formula; space group; case; expt.; functional; remark; result
Cu2O; Pn-3m; Mg substituting for Cu, 25% Mg; -; r2SCAN; doubtful; "total spin moment per cell 0.146 μB; highest spin magnetic moment among all atomic sites 0.010 μB"
SnGeSeTe; R3m; S on the Te site, site fraction 1/7; -; PBEsol; -; "length of lattice vector a 4.138 Å; lattice constant c 21.27 Å; average bond length at the dopant site (3 nearest neighbors) 2.518 Å; relative variation of the volume per atom -1.662 %"
WMoC2; P-3m1; (10-10) surface, 10.1 Å thick film; -; PBEsol; -; DOS within ~0.2 eV of E_F 0.392 states/eV per atom
wolframite-type scandium tantalate; P2/c; -; -; RPBE; -; mean atomic volume 12.1 Å³/atom
Y2Al3SnSi; Cm; Sb substituting for Sn, 1 in 4; -; SevenNet-0 (machine-learned potential); -; substitution energy -0.18 eV
TiMoS2Te2; P-6m2; Br on the S site, site fraction 1/8; -; rev-vdW-DF2; doubtful; DOS within ~0.4 eV of E_F 0.727 states/eV per atom
rhombohedral BiAlO3; R3c; -; -; HSE06@PBE; -; calculated VBM–CBM gap 4.20 eV
WMoS2Se2; P-6m2; neutral Se-on-S antisite, 24-atom cell; WMoS2Se2 (alloy, P63/mmc): optical gap 1.74 eV (nanostructure, UV-Vis absorbance); HSE06; -; "calculated width of the largest electronic gap close to E_F 1.141 eV; calculated HOMO-LUMO energy gap ΔE_HL 1.141 eV"
ZnSnO3; C2/m; (100) surface, 6.3 Å film; -; HSE06@PBE; -; VBM depth below vacuum 7.62 eV
Ga3AlO6; Cm; N on the O site (site 3 of 6), 8.33% N-doped; -; PBEsol; -; "total spin moment per cell 1 μB; highest spin magnetic moment among all atomic sites 0.441 μB"
CsBSe3; P21/c; -; -; SevenNet-0 (machine-learned potential); -; ΔH_f -0.60 eV per atom
Bi2MnAlO6; R3; -; -; PBEsol; -; ΔH_f -1.77 eV per atom
In3GaO6; R3; Pb on the In site (site 3 of 3), site fraction 1/12; -; PBEsol; doubtful; "total spin moment per cell 0.481 μB; highest spin magnetic moment among all atomic sites 0.068 μB"
WTi2VO8; C222; -; -; TPSS; -; "DOS within ~0.4 eV of E_F 0.442 states/eV per atom; near-E_F spin polarization 44.13 %; highest spin magnetic moment among all atomic sites 1.712 μB"
MoN (molybdenum mononitride); P63/mmc; W on the Mo site (site 1 of 2), (0001)-oriented, in-plane biaxial strain of -0.8%, 1 of 16 sites doped; -; LDA; -; DOS within ~0.4 eV of E_F 0.404 states/eV per atom
Ta2RuCo; P4/mmm; (110) surface, 8.5 Å thick film; -; PBE+rVV10L; doubtful: it includes the strain energy of another functional's geometry; surface formation energy 2.46 J m-2
ScHf3; P63/mmc; (0001) surface, 5.0 Å film; -; revPBE; -; calculated VBM–CBM gap 0.00 eV
Pb3Se2Te; P21/m; -; -; HSE06; -; calculated VBM–CBM gap 0.86 eV
CsCl-type MgPd; Pm-3m; -; -; WC; -; DOS within ~0.2 eV of E_F 0.458 states/eV per atom
fluorite-type CoSi2; Fm-3m; (110) surface, 7.5 Å film; -; PET-MAD-S 1.6 (machine-learned potential); -; surface formation energy 1.83 J m-2
YSc2InN4; I4/mmm; (100) surface, 9.3 Å film; -; HSEsol; -; calculated smallest direct gap 2.084 eV
layered alpha-lithium aluminum oxide; -; -; LiAlO2 (P41212): volume 10.52 Å³/atom (diffraction); PBE; -; mean atomic volume 8.2 Å³/atom
GeO2; I41/amd; -; GeO2 (tetragonal, P42/mnm): density 6.24 g/cm³; PBEsol; -; "density 2.779 g/cm³; average nearest-neighbor distance ⟨d_NN⟩ 1.719 Å; average distance d_avg from Ge to the 4 nearest atoms 1.719 Å"
Al3AsSb2; Cm; with -1% equibiaxial strain applied parallel to (001); -; PBE; -; "length of lattice vector a 7.444 Å; unit cell dimension b 12.73 Å; lattice constant c 4.249 Å"